Compound	Symmetry	Theory	Remark	Incompressibility [GPa]	expt.
trigonal Br₆Ca₂Pb	P3̄1m	PET-OMat-S+D3(BJ) (machine-learned potential)	-	27	-
tetragonal Ba₂CaCu₂O₆Zn	P4/mmm	DFT (PBEsol)	-	88	-
orthorhombic IrSiZr	Pnma	r2SCAN meta-GGA	-	215	-
tetragonal PtRu₂Ti₃	P4/mmm	DFT (PBEsol)	-	224	-
tetragonal AgAu₃Sc₂	P4mm	PET-OMAD-S (machine-learned potential)	-	120	-
tetragonal AgMgSn	I4/mmm	DFT (PBEsol)	-	59	-
scheelite-type O₄VY	-	r2SCAN meta-GGA	-	155	bulk modulus = 138 GPa (powder, high-pressure XRD)
tetragonal PbSe₂Sr	P4/mmm	PET-MAD-S 1.6 (machine-learned potential)	-	48	-
trigonal Ge₂K₂O₇Pb₂	P3̄	MACE-MPA-0 (machine-learned potential)	-	38	-
tetragonal HfLaRh₂	P4/mmm	PET-MAD-S 1.6 (machine-learned potential)	-	129	-
trigonal BaO₂Zn	P3₁21	r2SCAN meta-GGA	-	93	-
triclinic ordered Mg₂In₂.₅Ga₀.₅	P1̄	DFT (PBEsol)	-	46	-
tetragonal In₂LaSc₂YZn₂	P4̄m2	HISS	-	63	-
Nb2WSi6	C222	r2SCAN meta-GGA	-	200	-
triclinic ordered NaInAs₀.₇₅P₀.₂₅	P1	SevenNet-l3i5 (machine-learned potential)	-	23	-
hexagonal Hf₆PtTe₂	P6̄2m	DFT (PBEsol)	-	140	-
Lu2AuCu	Pmc21	r2SCAN meta-GGA	-	91	-
monoclinic ordered Hf₀.₂₅Ti₁.₇₅TaFe	C2/m	MACE-MPA-0 (machine-learned potential)	-	159	-
orthorhombic ordered CsRu₂As₀.₅P₁.₅	Amm2	DFT (PBEsol)	-	50	-
trigonal Au₂Ga₂MgSr	P3̄m1	DFT (PBEsol)	-	70	-
Zr3RhPd2Al3	P-62m	PET-MAD-S 1.6 (machine-learned potential)	doubtful: it relaxed to a cell whose proportions differ from the given one's by over 8%	140	-
Ti3Pd4	I4/mmm	PET-OMAD-S (machine-learned potential)	doubtful: the cell is unstable against strain in DFT	157	-
monoclinic ordered Rb₀.₅Na₀.₅PbSb₀.₇₅As₀.₂₅	Cm	DFT (PBEsol)	-	21	-
tetragonal O₄OsRb₂	I4̄2m	DFT-LDA	-	19	-